epsilon-indium monoselenide by PBE+D3(BJ) → isotropic shear modulus μ (Hill approximation) 14.47 GPa, isotropic Young's modulus in the Voigt–Reuss–Hill (VRH) scheme 36.78 GPa, elastic stiffness constant C11 61.99 GPa, elastic stiffness constant C12 22.68 GPa, elastic stiffness constant C13 13.19 GPa
CoTi (space group Pm-3m, #221), lattice fixed to that of CoFe by PET-OMat-S (machine-learned potential) → isotropic shear modulus μ (Hill approximation) 50.92 GPa, isotropic Young's modulus in the Voigt–Reuss–Hill (VRH) scheme 144.2 GPa, elastic stiffness constant C11 314.2 GPa, elastic stiffness constant C12 271.4 GPa, elastic stiffness constant C44 89.71 GPa, ν (Hill average) 0.416 [experiment: unstrained CoTi (Pm-3m): shear modulus 54 GPa, Young's modulus 143 GPa, C11 203 GPa (rectangular parallelepiped resonance), C12 129 GPa (rectangular parallelepiped resonance), C44 68 GPa (rectangular parallelepiped resonance)]
GeSSe (space group P3m1) by LDA → isotropic shear modulus μ (Hill approximation) 20.06 GPa, isotropic Young's modulus in the Voigt–Reuss–Hill (VRH) scheme 52.37 GPa, elastic stiffness constant C11 127.5 GPa, elastic stiffness constant C12 66.24 GPa, elastic stiffness constant C13 21.58 GPa, elastic stiffness constant C33 35.27 GPa
Al₅CuNi₃Rh (space group P4mm, #99) by SevenNet-0 (machine-learned potential) → isotropic shear modulus μ (Hill approximation) 31.53 GPa, isotropic Young's modulus in the Voigt–Reuss–Hill (VRH) scheme 88.67 GPa, elastic stiffness constant C11 180.1 GPa, elastic stiffness constant C12 145.4 GPa, elastic stiffness constant C13 146.0 GPa, elastic stiffness constant C33 181.3 GPa
V4Ni4PbSi3 (space group P-43m) by MACE-MPA-0 (machine-learned potential) → isotropic shear modulus μ (Hill approximation) 54.46 GPa, isotropic Young's modulus in the Voigt–Reuss–Hill (VRH) scheme 144.4 GPa, elastic stiffness constant C11 204.6 GPa, elastic stiffness constant C12 104.3 GPa, elastic stiffness constant C44 57.56 GPa, ν (Hill average) 0.325
GaInSe₂ (space group P-6m2, #187) by PBE+D3(BJ) → isotropic shear modulus μ (Hill approximation) 14.85 GPa, isotropic Young's modulus in the Voigt–Reuss–Hill (VRH) scheme 38.00 GPa, elastic stiffness constant C11 70.06 GPa, elastic stiffness constant C12 27.21 GPa, elastic stiffness constant C13 11.95 GPa
zincite (zinc(II) oxide) by GGA-PBEsol → isotropic shear modulus μ (Hill approximation) 40.83 GPa, isotropic Young's modulus in the Voigt–Reuss–Hill (VRH) scheme 112.0 GPa, elastic stiffness constant C11 204.0 GPa, elastic stiffness constant C12 123.8 GPa, elastic stiffness constant C13 108.9 GPa [experiment: shear modulus 44.2 GPa (zincite, polycrystal, 298 K, 99% dense, ultrasonic interferometry), Young's modulus 127 GPa (ceramic, 298 K, extrapolated to zero porosity), C11 209.7 GPa (single crystal), C12 121.1 GPa (zincite, single crystal, 298 K), C13 101.3 GPa (hexagonal, single crystal, 293 K, ultrasonic)]
HfO₆RuSr₂ (space group P4/mmm, #123) by SevenNet-0 (machine-learned potential) → isotropic shear modulus μ (Hill approximation) 71.75 GPa, isotropic Young's modulus in the Voigt–Reuss–Hill (VRH) scheme 186.5 GPa, elastic stiffness constant C11 275.5 GPa, elastic stiffness constant C12 92.13 GPa, elastic stiffness constant C13 94.84 GPa, elastic stiffness constant C33 284.3 GPa
trinickel silicide (space group Pm-3m, #221), lattice fixed to that of Ni₃Ge by CHGNet 0.3.0 (machine-learned potential) → isotropic shear modulus μ (Hill approximation) 22.51 GPa, isotropic Young's modulus in the Voigt–Reuss–Hill (VRH) scheme 64.31 GPa, elastic stiffness constant C11 165.2 GPa, elastic stiffness constant C12 141.8 GPa, elastic stiffness constant C44 34.79 GPa, ν (Hill average) 0.428 [experiment: unstrained Ni3Si (Pm-3m): Young's modulus 139.3 GPa]
Nb₃O₈W (space group C2/m, #12) by PET-OMat-S (machine-learned potential) → isotropic shear modulus μ (Hill approximation) 88.27 GPa, isotropic Young's modulus in the Voigt–Reuss–Hill (VRH) scheme 233.4 GPa, ν (Hill average) 0.322, longitudinal sound velocity v_l (polycrystalline) 7.132 km s⁻¹, polycrystalline transverse sound velocity 3.655 km s⁻¹, elastic-constant Debye temperature T_D 527.1 K
BaBrI (space group P3m1) by rev-vdW-DF2 → isotropic shear modulus μ (Hill approximation) 5.09 GPa, isotropic Young's modulus in the Voigt–Reuss–Hill (VRH) scheme 13.39 GPa, elastic stiffness constant C11 28.21 GPa, elastic stiffness constant C12 10.28 GPa, elastic stiffness constant C13 9.32 GPa
CdHg₂Te₃ (space group P3m1, #156) by MACE-MPA-0 (machine-learned potential) → isotropic shear modulus μ (Hill approximation) 13.53 GPa, isotropic Young's modulus in the Voigt–Reuss–Hill (VRH) scheme 36.04 GPa, elastic stiffness constant C11 58.98 GPa, elastic stiffness constant C12 27.18 GPa, elastic stiffness constant C13 22.26 GPa, elastic stiffness constant C33 61.33 GPa